DFT results

Q: What does PBEsol give for hcp rhodium in P63/mmc, #194?
A: The electronic density of states near the Fermi level (within about 0.2 eV) is 1.589 states/eV per atom.

Task: estimate the PET-OMat-S (machine-learned potential) result for rhombohedral Hg3ZnSSe3 in R3m, #160 (remark: without LO-TO splitting).
Answer: ω_max(Γ) 251 cm^-1

Q: What does PBE give for rhombohedral Hg2PF in R3m, #160 (at 3 GPa)?
A: The electronic density of states near the Fermi level (within about 0.2 eV) is 0.187 states/eV per atom.

Task: estimate the LDA result for trigonal InGaAs2 in P3m1, #156.
Answer: ΔH_f -0.23 eV per atom

Q: What does r2SCAN give for tetragonal niobium phosphide in I41md, #109?
A: The second-order elastic constant C44 is 108.3 GPa, the Poisson's ratio (Voigt–Reuss–Hill average) is 0.256, the longitudinal sound speed in the polycrystalline material is 7.333 km/s, the transverse elastic wave velocity in the polycrystal is 4.199 km/s and the Debye temperature from elastic wave velocities is 551.5 K.
Experimentally, NbP (I41md) has a C44 of 109 GPa (tetragonal non-centrosymmetric, single crystal, 77 K, ultrasound pulse-echo).

Q: What does GW (G0W0@PBE) give for rutile (titanium dioxide) (under biaxial strain of +0.75% in the (001) plane)?
A: The computed direct gap E_g,dir is 3.052 eV.
Measurements on unstrained TiO2 (rutile, P42/mnm) find a smallest direct gap of 3.2 eV.

Q: What does PBEsol give for hexagonal BaAg5 in P6/mmm, #191 (biaxially strained by +1.6% in the (0001) plane, cell otherwise fixed) (remark: doubtful)?
A: The electronic density of states near the Fermi level (within about 0.2 eV) is 0.517 states/eV per atom.

Task: estimate the MACE-MPA-0 (machine-learned potential) result for BaCo2Bi2O in P4/mmm.
Answer: average volume per atom 24.7 Å3/atom

Task: estimate the HSE06@PBE result for monoclinic Ge3Si3N8 in C2, #5 (+2.4% strain along [001], no Poisson relaxation).
Answer: computed direct gap E_g,dir 4.597 eV

Task: estimate the PBEsol result for tetragonal tungsten trioxide in P-421m, #113 (remark: doubtful: it includes the strain energy of another functional's geometry).
Answer: ΔH_f -2.20 eV per atom
In the lab, WO3 (P21/c) shows a formation enthalpy of -842.9 kJ/mol, or -2.184 eV/atom.

Task: estimate the EAM (force field) result for rhombohedral W3Mo4 in R3m, #160 (uniaxially strained by +0.75% along [0001]).
Answer: average volume per atom 15.9 Å3/atom

Task: estimate the AM05 result for simple cubic antimony (at 1.5 GPa).
Answer: DOS(E_F) 0.450 states/eV per atom and average v_F 16.66 10⁵ m/s

Q: What does SevenNet-l3i5 (machine-learned potential) give for cubic copper sulfate in F-43m, #216?
A: The average volume per atom is 20.6 Å3/atom.
In the lab, CuSO4 (Pnma) shows a volume of 11.30 Å³/atom (diffraction).

Q: What does PW91 give for tetragonal Ba3HfNb2O9 in P4/mmm, #123?
A: The electronic density of states near the Fermi level (within about 0.4 eV) is 0.175 states/eV per atom.

Task: estimate the MS2 result for tetragonal LaRhGe3 in I4mm, #107 (under biaxial strain of +3% in the (110) plane).
Answer: electronic density of states near the Fermi level (within about 0.2 eV) 0.310 states/eV per atom

Q: What does BLYP give for rhombohedral Sc2In2GaN5 in R3m, #160 (under biaxial strain of +0.75% in the (0001) plane)?
A: The hole effective mass m_h* harmonically averaged over directions is 0.668 mₑ, the total energy per atom referenced to zero strain is 1.607 meV atom⁻¹ and the mean in-plane stress σ_∥ (positive = tensile) is 2.757 GPa.